{"formula": "NaCl-type rubidium bromide", "observed": "zone-centre TO phonon = 88 cm⁻¹ (infrared reflectivity oscillator fit)", "xc": "HSEsol", "zone-center transverse-optic mode frequency ωTO [cm^-1]": 87.0}
{"formula": "orthorhombic MgTe2O5", "sg": "Pbcn, No. 60", "xc": "LDA", "remark": "of the electrons alone, at long wavelengths", "index of refraction (n)": 2.20, "birefringence Δn": 0.220}
{"formula": "Heusler Co2TiAl", "observed": "formation enthalpy = -220 kJ/mol (powder, 298 K, high-temperature direct synthesis calorimetry)", "xc": "BEEF-vdW, with its ensemble's spread", "ΔEf [eV/atom]": -0.60}
{"formula": "orthorhombic BaMnF4 (barium manganese tetrafluoride)", "sg": "Cmc21, No. 36", "xc": "BEEF-vdW, Reuss's bound, as under hydrostatic pressure", "bulk elastic modulus [GPa]": 47}
{"formula": "monoclinic ZrCl4 (zirconium chloride)", "sg": "P2/c, No. 13", "observed": "cohesive energy = 4.28 eV per atom (heats of formation)", "xc": "r²SCAN+rVV10", "cohesive energy [eV/atom]": 4.41}
{"formula": "hexagonal Be (beryllium)", "sg": "P63/mmc, No. 194", "observed": "bulk modulus = 120 GPa (298 K)", "xc": "optB88-vdW", "bulk elastic modulus [GPa]": 121}
{"formula": "orthorhombic Ba3Gd2P4S16", "sg": "Pbcn, No. 60", "observed": "a = 19.127, b = 10.28, c = 12.648 Å (293 K, diffraction, on the paper's own axes)", "xc": "LDA", "a [Å]": 18.651, "unit cell dimension b [Å]": 10.063, "c-axis lattice parameter [Å]": 12.379}
{"formula": "triclinic NaSi3BO8", "sg": "P-1, No. 2", "xc": "HSEsol", "calculated direct band gap [eV]": 7.22}